DFT results

According to GGA-PBEsol, NiAs-type platinum monobismuthide has an a-axis lattice constant of 4.361 Å and a c lattice constant of 5.492 Å. Measurements on it find a = 4.315, c = 5.49 Å (NiAs type).
At the r²SCAN level, LaFe4P12 (Im-3) shows an a-axis lattice constant of 7.805 Å. In experiments on LaFe4P12 (Im-3), a = 7.832 Å (powder).
At the GGA-PBEsol level, vacancy-compensated Sn-doped zinc-blende Zn0.67Mg0.33O (Sn on 2.08% and vacancies on 2.08% of cation sites) (stress-free, one quasi-random Zn30Mg16SnO48 cell) (remark: not checked against measurements) shows a unit-cell parameter a of 4.566 Å.
At the r2SCAN+rVV10 level, perovskite SmAlO3 (stress-free, space group Pnma, pseudocubic axes a ≤ b ≤ c) shows a cell parameter a of 3.725 Å, a lattice parameter b of 3.730 Å, a c lattice parameter of 3.730 Å and a formula-unit volume of 51.81 Å³.